Computed values

RuCoSi4 in R-3m, no. 166, at 5 gigapascals
functional: GGA-PBEsol
computed energy gap: 0.00 eV

L12 TiPt3
functional: LDA
remark: doubtful: the average over energy may be far from the value at the Fermi level itself, and can even change the other way
electronic density of states near the Fermi level (within about 0.2 eV): 0.423 states/eV per atom

HfZrNbSe6, 2D sheet, isotropic in-plane strain of +1.5%
functional: revPBE
remark: doubtful
electronic density of states near the Fermi level (within about 0.2 eV): 0.551 states/eV per atom

MgFeO2 in Pmmm, no. 47, +1% biaxial strain parallel to (001)
functional: GGA-PBE
elastic strain energy: 1.516 meV atom⁻¹
mean in-plane normal stress in the tension-positive convention: 2.425 GPa

zinc-blende TaC
functional: r2SCAN+SOC
electronic density of states near the Fermi level (within about 0.2 eV): 0.325 states/eV per atom
Fermi velocity averaged over the Fermi surface: 7.451 10⁵ m/s

TaSnS4 in P2/m, no. 10
functional: rev-vdW-DF2
formation enthalpy: -0.82 eV per atom

VNbO4 in P-421m, no spin
functional: GGA-PBE
energy relative to the ferromagnetically initialized configuration: 378.4 meV per V atom

K2SrCdSb2 in Pmc2_1, no. 26
functional: r²SCAN
volume: 33.9 Å³ per atom

HfSe2 in I-42d, no. 122
functional: HSE06@PBE
computed energy gap: 2.94 eV
measured: HfSe2 (P-3m1): band gap 1.0 eV (295 K, scanning tunnelling spectroscopy)

Sb2Te3 in R-3m, no. 166, -0.75% uniaxial deformation along [11-20]
functional: PET-OMAD-S+D3(BJ) (machine-learned potential)
elastic strain energy: 0.181 meV atom⁻¹
tension-positive uniaxial stress: -0.259 GPa

ScAlP2 in P3m1
functional: PET-OMat-S (machine-learned potential)
c44: 8.83 GPa
Poisson's ratio (Hill): 0.396
aggregate compressional wave velocity V_P: 6.070 km s⁻¹
S-wave velocity of the polycrystalline material: 2.519 km s⁻¹
Debye temperature derived from elastic moduli: 296.1 K

Pb2SnTiO6 in Amm2, no. 38
functional: GGA-PBE
computed direct band gap: 1.760 eV

CaMg4Nd in F-43m, no. 216
functional: r²SCAN
remark: not the ground state
formation enthalpy: -0.11 eV per atom

3C-SiC in F-43m, +1.5% biaxial strain in the (110) plane
functional: GFN1-xTB (tight binding)
elastic strain energy: 7.184 meV atom⁻¹
mean in-plane normal stress in the tension-positive convention: 6.668 GPa

Sr2HfZrO6 in P2_1/c, no. 14
functional: GGA-PBE
computed direct band gap: 3.867 eV

Al3P2As in P3m1, no. 156
functional: GGA-PBEsol
directional harmonic mean hole mass ⟨1/m_h*⟩⁻¹: 0.305 m_e